Calculated properties

CsSbP2O8 (P-3) was studied in PBEsol, where its total (electronic + ionic) dielectric constant equals 7.2.
When ZrS2 (hexagonal, P-3m1) is measured, the density is 3.87 g/cm³. ZrS2 (P21/c) was studied in PBEsol, where its length of lattice vector a equals 6.044 Å, its cell parameter along the b axis equals 6.346 Å, its lattice parameter c equals 6.299 Å, its theoretical density equals 4.327 g/cm³, its average nearest-neighbor distance equals 2.521 Å and its lattice angle β of the conventional cell equals 99.29 deg.
Mo3WS3Te5 (Pm, #6) (at p = 2 GPa) was studied in vdW-DF, where its effective mass of electrons equals 0.78 m0.
GeMn4O7 (P63, #173) was studied in r2SCAN, where its maximum site-projected spin moment equals 4.490 μB.
Within r2SCAN, Nb4TiC2N3 (R-3m, #166) (remark: doubtful: it includes the strain energy of another functional's geometry) is found to have a formation energy of -1.07 eV per atom.
Fe2Pt3Ni3 (P4mm) was studied in PBEsol, where its formation energy equals -0.14 eV per atom.
Al3P2As (P3m1, #156) (uniaxial [0001] strain of -0.5%) was studied in PBE, where its theoretical Eg (direct) equals 2.301 eV.
GeTa2C2Sn (P3m1) (+1% biaxial strain in the (0001) plane, other dimensions held) was studied in LDA, where its DOS within ~0.2 eV of EF equals 0.562 states/eV per atom, its strain-induced change in total energy equals 3.034 meV atom⁻¹ and its average in-plane stress (tensile positive) equals 3.047 GPa.
In experiments on unstrained YRh3C (Pm-3m), a = 4.126 Å (powder). Within PBEsol, YRh3C (Pm-3m) (+3% uniaxial strain along [111]) is found to have a length of lattice vector a of 4.138 Å, a theoretical density of 9.606 g/cm³, an average nearest-neighbor distance of 2.233 Å, a shortest Rh nearest-neighbour distance of 2.069 Å, a longest Rh bond length in the first coordination shell of 2.069 Å and a mean strain normal to the load axis of -0.910 %.
Within SevenNet-0 (machine-learned potential), HfGeO4 (P-421m) (remark: without LO-TO splitting) is found to have an ω_max(Γ) of 789 cm^-1.
Within PBE, LaZn2Pt3 intermetallic (Cmmm, #65) (uniaxial [010] strain of +0.8%) is found to have a strain-induced change in total energy of 0.348 meV atom⁻¹ and a uniaxial stress (+ tensile, − compressive) of 0.703 GPa.
PbSn intermetallic (F222, #22) (-0.5% biaxial strain parallel to (100)) was studied in PET-MAD-S 1.6 (machine-learned potential), where its volume equals 30.0 Å3/atom.
As measured, CuCrO2 (R-3m) at ambient pressure has a volume of 10.91 Å³/atom (diffraction). CuCrO2 (copper chromium oxide) (C2/m, #12) (at p = 5 GPa) was studied in MACE-MPA-0 (machine-learned potential) (remark: doubtful: it relaxed to a cell whose proportions differ from the given one's by over 8%), where its volume equals 11.2 Å3/atom.
Within PET-OMat-S+D3(BJ) (machine-learned potential), Sb2Se2Te (R3m) is found to have a wavenumber of the lowest-lying optical phonon at the Brillouin zone centre (negative if imaginary) of 49.57 cm^-1.
Within PET-MAD-S 1.6+D3(BJ) (machine-learned potential), YInAlN3 (yttrium indium aluminum nitride) (P3m1, #156) is found to have a volume of 11.6 Å3/atom.
Within PET-OMat-S (machine-learned potential), CuCoAl2 (Fm-3m) is found to have a Voigt–Reuss–Hill shear modulus of 60.97 GPa, a Young's modulus (Voigt–Reuss–Hill average) of 160.4 GPa, a second-order elastic constant C11 of 179.7 GPa, a second-order elastic constant C12 of 127.6 GPa, a second-order elastic constant C44 of 106.6 GPa and a Poisson's ratio (Voigt–Reuss–Hill average) of 0.316.